Task: estimate the MACE-MPA-0 (machine-learned potential) result for CuNi4GaSe8 (No. 216).
Answer: isotropic aggregate VP 4.197 km/s, polycrystalline transverse sound velocity 2.089 km/s and θD^el 260.6 K

Task: estimate the PET-OMAD-S (machine-learned potential) result for rock-salt InAs (Fm-3m).
Answer: isotropic aggregate VP 3.858 km/s, polycrystalline transverse sound velocity 1.941 km/s and θD^el 229.1 K
Experiment gives InAs (F-43m) a longitudinal speed of sound of 4.2 km/s and a transverse speed of sound of 2.35 km/s. Experiment gives InAs (cubic, F-43m) a Debye temperature of 251 K.

Task: estimate the PBE result for HgTe (F-43m).
Answer: isotropic aggregate VP 2.657 km/s, polycrystalline transverse sound velocity 1.337 km/s and θD^el 134.3 K
As measured, HgTe (F-43m) has a longitudinal speed of sound of 2.76 km/s (298 K) and a Debye temperature of 142.8 K (from elastic constants, limit T to 0 K).

Q: What does CHGNet 0.3.0 (machine-learned potential) give for rock-salt InN (Fm-3m) (on the lattice of ZrN)?
A: The isotropic aggregate VP is 5.621 km/s, the polycrystalline transverse sound velocity is 2.182 km/s and the θD^el is 319.2 K.
Measurements on unstrained InN (wurtzite, P63mc) find a Debye temperature of 660 K (calorimetric, calorimetry).

Q: What does PET-MAD-S 1.6 (machine-learned potential) give for yttrium hexaboride (No. 221)?
A: The isotropic aggregate VP is 8.757 km/s, the polycrystalline transverse sound velocity is 5.013 km/s and the θD^el is 779.7 K.
As measured, it has a Debye temperature of 706 K (CaB6-type cubic, single crystal, calorimetric, low-temperature specific heat).

Q: What does Stillinger-Weber (force field) give for Hg4SeTe3 (No. 215)?
A: The isotropic aggregate VP is 2.820 km/s, the polycrystalline transverse sound velocity is 1.368 km/s and the θD^el is 143.8 K.

Q: What does rigid-ion Morse (force field) give for rock-salt nickelous oxide (remark: not the ground state)?
A: The isotropic aggregate VP is 7.208 km/s, the polycrystalline transverse sound velocity is 4.161 km/s and the θD^el is 656.5 K.
In the lab, it shows a longitudinal speed of sound of 6.6 km/s (293 K), a transverse speed of sound of 3.65 km/s (298 K) and a Debye temperature of 595 K (NaCl-type, T -> 0 K).

Task: estimate the PET-OMAD-S (machine-learned potential) result for cubic lead(II) titanate.
Answer: isotropic aggregate VP 5.974 km/s, polycrystalline transverse sound velocity 3.311 km/s and θD^el 479.1 K
In the lab, PbTiO3 (P4mm) shows a Debye temperature of 337 K (polycrystal, calorimetric, specific heat).

Task: estimate the GFN1-xTB (tight binding) result for copper.
Answer: isotropic aggregate VP 3.565 km/s, polycrystalline transverse sound velocity 1.537 km/s and θD^el 214.6 K
Measurements on it find a longitudinal speed of sound of 4759 m/s (annealed), a transverse speed of sound of 2.25 km/s (torsion wave in bar) and a Debye temperature of 344 K (fcc).

Q: What does MACE-MPA-0 (machine-learned potential) give for pyrochlore Lu2Zr2O7 (No. 227)?
A: The isotropic aggregate VP is 6.138 km/s, the polycrystalline transverse sound velocity is 3.409 km/s and the θD^el is 481.0 K.

Task: estimate the r2SCAN result for pyrite iridium(IV) oxide.
Answer: isotropic aggregate VP 6.468 km/s, polycrystalline transverse sound velocity 3.501 km/s and θD^el 545.7 K

Task: estimate the rigid-ion Morse (force field) result for Sr2TiSnO6 (No. 225).
Answer: isotropic aggregate VP 7.078 km/s, polycrystalline transverse sound velocity 4.037 km/s and θD^el 572.0 K